Task: estimate the DFT-r2SCAN result for TiGe<sub>2</sub>O<sub>6</sub> (C2/c, monoclinic).
Answer: density 4.15 g/cm3, formation energy ΔE<sub>cp</sub> relative to the most competing phases 51 meV/atom and cohesive energy of the solid 5.55 eV/atom

Q: What does DFT-HSE06 give for GdNaSe<sub>2</sub> (R-3m, rhombohedral)?
A: The frequency of the highest optical mode at Γ calculated with the HSE06 hybrid functional, neglecting LO–TO splitting is 187 1/cm, the HSE06 integrated intensity of the strongest infrared band is 615 km/mol per formula unit, the ΣI_IR/V (all modes, HSE06) is 8.74 km/mol per Å³, the HSE06 IR intensity ratio I<sub>max</sub>/ΣI is 67 % and the position of the strongest IR peak (HSE06) is 131 1/cm.

Q: What does DFT-r2SCAN give for Pd<sub>7</sub>MnGe<sub>2</sub> (I4/mmm, tetragonal)?
A: The magnetic moment per atom is 0.00 Bohr magnetons per atom.

Q: What does r²SCAN, with independent particles give for Sc<sub>2</sub>SbTe (R-3m, rhombohedral)?
A: The imaginary refractive index k of the film at 365 nm is 1.78 and the index of refraction of the film at 365 nm is 2.85.

Measurements on AlNi (Pm-3m) find a bulk modulus of 158 GPa.
Q: What does the RPA on the bulk modulus (on r²SCAN's orbitals) give for B2 AlNi?
A: The RPA bulk modulus is 152 GPa.

As measured, PbLi4O4 (Cmcm) has a volume of 10.99 Å³/atom (diffraction).
Task: estimate the r²SCAN, at 300 K with vibrations result for PbLi<sub>4</sub>O<sub>4</sub> (Cmcm, orthorhombic).
Answer: vibrationally corrected r²SCAN volume at 300 K 11.13 A^3/atom

Q: What does r²SCAN+U give for CoMnV4O12 (C2)?
A: The magnetic moment per atom is 0.44 Bohr magnetons per atom.

Q: What does DFT-r2SCAN give for the (10-10) facet of SnTi<sub>2</sub>N (P6<sub>3</sub>/mmc, hexagonal)?
A: The surface energy σ is 1.22 J m-2.